Simulation summary

Within DFT-PBEsol, rhombohedral CdO [R3m] is found to have a V/N of 16.3 Å^3/atom. Experiment gives CdO (Fm-3m) a volume of 12.94 Å³/atom (diffraction).
D022 TaPd₃ [I4/mmm] (ε_[100] = +2.4%, uniaxial) was studied in DFT-r2SCAN, where its V/N equals 15.3 Å^3/atom. As measured, unstrained TaPd3 (I4/mmm) has a volume of 15.01 Å³/atom (diffraction).
Within r2SCAN+D3(BJ)-ATM, monoclinic Sr₅CdO₆ [C2/m] is found to have a V/N of 16.3 Å^3/atom.
LaSc5O9 [Cm] was studied in PET-MAD-S 1.6 (machine-learned potential), where its V/N equals 12.0 Å^3/atom.
Within DFT-r2SCAN, monoclinic MgCd₂HgS₄ [Pm] (ε_[001] = -2.4%, uniaxial) is found to have a V/N of 24.7 Å^3/atom.
Within PET-MAD-S 1.6 (machine-learned potential), orthorhombic InAl₂N₃ [Imm2] is found to have a V/N of 11.9 Å^3/atom.
rhombohedral ordered CdS₀.₈Se₀.₂ [R3m] (external pressure of 2 GPa) was studied in Stillinger-Weber (force field), where its V/N equals 24.6 Å^3/atom.
Within DFT (LDA), rhombohedral GeBi₂Se₄ [R-3m] (external pressure of 1 GPa) is found to have a V/N of 25.0 Å^3/atom.
Within PET-OMat-S+D3(BJ) (machine-learned potential), cubic TiFeTe [F-43m] is found to have a V/N of 16.3 Å^3/atom.
Within DFT-PBEsol, Hf3Ge3N8 [R-3m] is found to have a V/N of 11.7 Å^3/atom.
tetragonal MoPtAl₂ [P4/mmm] (biaxially strained by -1% in the (001) plane) was studied in DFT-HSE06, where its V/N equals 14.4 Å^3/atom.
orthorhombic SrZrO₃ [Pnma] (biaxially strained by -1% in the (001) plane) was studied in DFT-PBEsol, where its V/N equals 13.5 Å^3/atom. In the lab, unstrained SrZrO3 (Pnma) shows a volume of 13.79 Å³/atom (diffraction).
TaW2Mo [F-43m] was studied in PET-OMAD-S (machine-learned potential), where its V/N equals 16.0 Å^3/atom.
Within AM05, LaAgSeS [P3m1] is found to have a V/N of 26.1 Å^3/atom.
monoclinic ordered Ti₂Mg₀.₇₅Cd₀.₂₅ [C2/m] was studied in DFT-r2SCAN, where its V/N equals 18.6 Å^3/atom.
Within DFT-PBEsol, tetragonal ordered HgS₀.₆Te₀.₄ [I-4m2] is found to have a V/N of 28.8 Å^3/atom.
trigonal RbPbIrH₆ [P3m1] was studied in DFT-r2SCAN, where its V/N equals 14.3 Å^3/atom.
hexagonal Ti₂Sn [P6₃/mmc] was studied in DFT-PBEsol, where its V/N equals 17.7 Å^3/atom. When Ti2Sn (P63/mmc) is measured, the volume is 17.81 Å³/atom (diffraction).
orthorhombic ordered CdS₀.₂₅Te₀.₇₅ [Pmm2] was studied in DFT-r2SCAN, where its V/N equals 32.5 Å^3/atom.
cubic TiHf₂V [F-43m] was studied in DFT-PBEsol, where its V/N equals 18.1 Å^3/atom.
Sc6OsRu3Au2 [I4mm] was studied in r2SCAN+SOC, where its V/N equals 17.2 Å^3/atom.
YPtNi [Imma] was studied in HSE12s+SOC, where its V/N equals 16.8 Å^3/atom.
tetragonal ordered Sn₀.₃Si₀.₇ [I-4m2] (biaxially strained by -1% in the (001) plane) was studied in MS1, where its V/N equals 23.7 Å^3/atom.
Within DFT-PBEsol, trigonal InBNP [P3m1] is found to have a V/N of 13.7 Å^3/atom.
Within DFT (LDA), tetragonal NbNi₄ [I4/m] is found to have a V/N of 11.3 Å^3/atom.
Within DFT-HSE06, InGa2N2As [Imm2] is found to have a V/N of 15.9 Å^3/atom.
zincblende MgTe (ε_[001] = -1%, uniaxial) was studied in DFT (LDA), where its V/N equals 33.0 Å^3/atom. When unstrained MgTe (P63mc) is measured, the volume is 32.42 Å³/atom (diffraction).
K2CdSnS4 [I-42m] (at 1.5 GPa) was studied in DFT-PBEsol, where its V/N equals 23.5 Å^3/atom.
rhombohedral BN (biaxially strained by +1% in the (0001) plane) was studied in rev-vdW-DF2, where its V/N equals 9.0 Å^3/atom. In the lab, unstrained BN (F-43m) shows a volume of 5.91 Å³/atom (diffraction).
Within PET-OMAD-S (machine-learned potential), rhombohedral InAl₄SbAs₄ [R3m] (biaxially strained by -0.5% in the (11-20) plane) is found to have a V/N of 24.9 Å^3/atom.
Within DFT (LDA), orthorhombic TlPSSe₂ [Immm] (remark: doubtful: it relaxed to a cell whose proportions differ from the given one's by over 8%) is found to have a V/N of 23.8 Å^3/atom.
monoclinic La₄Si₃GeO₁₄ [Pm] was studied in DFT-r2SCAN, where its V/N equals 15.1 Å^3/atom.